1. hafnium tetrachloride (space group P2/c), strained +4.5% in shear between [010] and [001]: LDA energy relative to the unstrained cell 2.131 meV/atom, shear stress 0.625 GPa
2. BiTi2LaO6 (space group R32), (0001) in-plane biaxial strain of +1.6%: SCAN density of states within about 0.2 eV of the Fermi level 0.325 states/eV per atom
3. YSi2NbO8 (space group I-4): GGA-PBE (remark: doubtful: the k-points may have missed a band edge, or a crossing of bands) electron effective mass 4.48 electron masses
4. Pb7Bi4Se13 (space group C2/m), +1% uniaxial strain along [100], other dimensions held: GFN1-xTB (tight binding) energy relative to the unstrained cell 0.809 meV/atom, uniaxial stress, positive in tension 0.989 GPa
5. HfZr3Si8 (space group C222): GGA-PBE density of states within about 0.4 eV of the Fermi level 0.343 states/eV per atom
6. ε-cobalt monosilicide, (001) in-plane biaxial strain of -0.5%: GFN1-xTB (tight binding) lowest optical phonon at the zone centre (negative if imaginary) 166.7 cm⁻¹
7. WMoTe4 (space group P-6m2): rVV10 bulk modulus 40 GPa
8. antimony(III) telluride (space group R-3m), (0001) in-plane biaxial strain of -1%: CHGNet 0.3.0+D3(BJ) (machine-learned potential) (remark: without LO-TO splitting) highest zone-center phonon 127 cm⁻¹; vs lab value: unstrained Sb2Te3 (rhombohedral, R-3m): highest zone-centre phonon = 165 cm⁻¹ (Raman spectroscopy)
9. PbZnSSe (space group P4/mmm), on the lattice of PbCdSSe: r²SCAN mean distance to the nearest neighbour 2.878 Å, mean distance from the Zn site to its 6 nearest neighbours 2.926 Å
10. Nb2SnNiO8 (space group C2/m): PET-OMat-S (machine-learned potential) shear modulus (Hill average) 43.81 GPa, Young's modulus (Hill average) 109.2 GPa, Poisson's ratio (Hill average) 0.247, longitudinal speed of sound in a polycrystal 5.224 km/s, transverse speed of sound in a polycrystal 3.028 km/s, elastic Debye temperature 412.9 K
11. Al3Co (space group P4_2/mnm): SevenNet-l3i5 (machine-learned potential) elastic constant C44 44.80 GPa
12. LaNd3Mn4O12 (space group Pm): PBE+U volume 13 Å³ per atom
13. GeSi5 (space group C2/m), uniaxially strained by -3% along [010]: GFN1-xTB (tight binding) energy relative to the unstrained cell 7.996 meV/atom, uniaxial stress, positive in tension -3.885 GPa
14. Hf2SiN4 (space group Fd-3m), (111) in-plane biaxial strain of +2%: PET-MAD-S 1.6 (machine-learned potential) volume 12 Å³ per atom
15. WMgCd2O6 (space group I4/m): GGA-PBE density 7.343 g/cm³, mean distance to the nearest neighbour 2.027 Å, lattice constant a 5.567 Å, lattice constant c 7.720 Å, mean distance from the Cd site to its 12 nearest neighbours 2.787 Å
16. MnBe2 (space group P6_3/mmc), +1.6% biaxial strain in (0001), no Poisson relaxation: TPSS density of states within about 0.4 eV of the Fermi level 0.681 states/eV per atom
17. Mg2BaP2 (space group P-3m1), (10-10) in-plane biaxial strain of -1.2%: GGA-PBE energy relative to the unstrained cell 2.623 meV/atom, mean in-plane stress, positive in tension -1.385 GPa
18. ZnCdS2 (space group P3m1), (0001) in-plane biaxial strain of -1%: GGA-PBEsol (remark: doubtful) static dielectric constant 9
19. NbScMg2O6 (space group P4/mmm): r²SCAN volume 13 Å³ per atom
20. cubic double perovskite WMnSr2O6: PET-OMat-S (machine-learned potential) volume 14 Å³ per atom; vs lab value: WMnSr2O6 (P21/c): volume = 12.92 Å³/atom (diffraction)
21. TiSi2O6 (space group C2), +2% biaxial strain in (100), no Poisson relaxation: GGA-PBEsol (remark: without LO-TO splitting) highest zone-center phonon 1110 cm⁻¹
22. TlGeI3 (space group R3m), +1.6% [0001] uniaxial strain, lateral dimensions fixed: GLLB-SC calculated smallest direct gap 1.705 eV
23. TaHfSi2O8 (space group C2/m), (100) in-plane biaxial strain of -2.25%: vdW-DF-C09 calculated band gap 0.0 eV
24. SnSi2O6 (space group C222), -1.5% biaxial strain in the (100) plane: HSE06@PBE calculated band gap 5.1 eV
25. VNb3O8 (space group P2/m): GGA-PBE shortest distance from V to its first shell of neighbours 2.016 Å, longest distance from V to its first shell of neighbours 2.020 Å
26. GeSiO4 (space group C222_1), uniaxially strained by -1% along [001]: GGA-PBEsol energy relative to the unstrained cell 0.164 meV/atom, uniaxial stress, positive in tension -0.402 GPa
27. VO2, sheet: r²SCAN work function 6.7 eV
28. selenium diiodide (space group P4_2/mnm): rev-vdW-DF2 electron effective mass 0.42 electron masses
29. rutile SnO2 (space group P42/mnm): PET-OMat-S+D3(BJ) (machine-learned potential) elastic constant C11 56.72 GPa, elastic constant C12 313.1 GPa, elastic constant C13 133.5 GPa, elastic constant C33 379.4 GPa, elastic constant C44 88.29 GPa; vs lab value: C11 = 261.7 GPa (cassiterite (rutile structure), 298 K), C12 = 177.2 GPa (single crystal), C13 = 155.5 GPa (cassiterite (rutile structure), 298 K), C33 = 449.6 GPa (single crystal), C44 = 103 GPa (single crystal, ultrasonic pulse superposition)
30. TiHfC2 (space group C2/m), (100) in-plane biaxial strain of +3.6%: GGA-PBE calculated band gap 0.0 eV
31. AgAuSn8 (space group C222): LAK density of states within about 0.2 eV of the Fermi level 0.407 states/eV per atom
32. MoTi2Hf2N5 (space group I4mm): r²SCAN calculated band gap 0.0 eV